{"formula": "rocksalt tantalum carbide", "case": "ε_biax = +1.6% in the (001) plane", "xc": "DFT-LDA", "density of states within about 0.2 eV of the Fermi level [states/eV per atom]": 0.321, "mean Fermi velocity [10⁵ m/s]": 9.394, "Drude plasma energy (mean over directions) [eV]": 8.171, "Drude plasma energy (in the basal plane) [eV]": 8.142, "Drude plasma energy (along c) [eV]": 8.228, "resistivity times mean free path, ρλ (mean over directions) [10⁻¹⁶ Ω m²]": 7.002, "experimental value": "unstrained TaC (Fm-3m): plasma energy = 7.9 eV (fit to optical phase data)"}
{"formula": "tetragonal NbSiC2", "sg": "P-4m2", "xc": "DFT (PBEsol)", "density of states within about 0.2 eV of the Fermi level [states/eV per atom]": 0.293, "shear modulus (Hill average) [GPa]": 63.61, "Young's modulus (Hill average) [GPa]": 173.3, "elastic constant C11 [GPa]": 378.6, "elastic constant C12 [GPa]": 87.83, "elastic constant C13 [GPa]": 158.0}
{"formula": "NaCl-type scandium antimonide", "xc": "MS2", "density of states within about 0.2 eV of the Fermi level [states/eV per atom]": 0.162, "mean Fermi velocity [10⁵ m/s]": 7.208}
{"formula": "alpha-Sn", "sg": "Fd-3m", "xc": "LDA (VWN)", "remark": "doubtful", "density of states within about 0.2 eV of the Fermi level [states/eV per atom]": 0.079}
{"formula": "hexagonal zinc selenide (ZnSe)", "sg": "P63/mmc", "xc": "TPSS", "remark": "doubtful", "density of states within about 0.2 eV of the Fermi level [states/eV per atom]": 0.063}
{"formula": "cubic Sc3YN", "sg": "Pm-3m", "xc": "DFT (PBEsol)", "density of states within about 0.2 eV of the Fermi level [states/eV per atom]": 1.592, "shear modulus (Hill average) [GPa]": 24.09, "Young's modulus (Hill average) [GPa]": 65.86, "elastic constant C11 [GPa]": 98.03, "elastic constant C12 [GPa]": 74.95, "elastic constant C44 [GPa]": 39.23}
{"formula": "hexagonal close-packed lutetium", "xc": "LDA (VWN)", "density of states within about 0.2 eV of the Fermi level [states/eV per atom]": 1.636, "mean Fermi velocity [10⁵ m/s]": 3.115}
{"formula": "trigonal TiNbSi", "sg": "P3m1", "xc": "vdW-DF-cx", "density of states within about 0.2 eV of the Fermi level [states/eV per atom]": 0.746, "mean Fermi velocity [10⁵ m/s]": 3.766}
{"formula": "tetragonal TiHfCAs", "sg": "P4/mmm", "xc": "DFT (PBE)", "density of states within about 0.2 eV of the Fermi level [states/eV per atom]": 0.425, "mean Fermi velocity [10⁵ m/s]": 5.341}
{"formula": "MoCu", "sg": "P4/mmm", "xc": "DFT (PBE)", "density of states within about 0.2 eV of the Fermi level [states/eV per atom]": 0.704, "mean Fermi velocity [10⁵ m/s]": 5.652}
{"formula": "hexagonal Pt3Cu", "sg": "P-6m2", "case": "fixed Ru3Cu cell", "xc": "DFT (PBEsol)", "density of states within about 0.2 eV of the Fermi level [states/eV per atom]": 1.185, "mean Fermi velocity [10⁵ m/s]": 3.846, "Drude plasma energy (mean over directions) [eV]": 7.067, "Drude plasma energy (in the basal plane) [eV]": 7.752, "Drude plasma energy (along c) [eV]": 5.446, "resistivity times mean free path, ρλ (mean over directions) [10⁻¹⁶ Ω m²]": 5.285}
{"formula": "TaMo", "sg": "Cmmm", "xc": "WC", "density of states within about 0.2 eV of the Fermi level [states/eV per atom]": 0.661, "mean Fermi velocity [10⁵ m/s]": 6.982, "Drude plasma energy (mean over directions) [eV]": 8.049, "resistivity times mean free path, ρλ (mean over directions) [10⁻¹⁶ Ω m²]": 6.437}